Task: estimate the HSE06+D3 result for silicon monotelluride (space group No. 5) (-0.5% strain applied along the [100] axis).
Answer: volume 31.0 Å³/atom

Q: What does HSE06 give for Cd4Hg2S3Se3 (space group No. 156) (at 1 GPa)?
A: The volume is 26.9 Å³/atom.

Task: estimate the r2SCAN result for SrAl2O4 (space group P21) (-1.5% biaxial strain in the (010) plane).
Answer: volume 13.5 Å³/atom
In the lab, unstrained SrAl2O4 (P21) shows a volume of 13.71 Å³/atom (diffraction).

Task: estimate the r2SCAN result for AlAuTi (space group No. 194) (-0.75% (10-10) biaxial strain).
Answer: volume 16.1 Å³/atom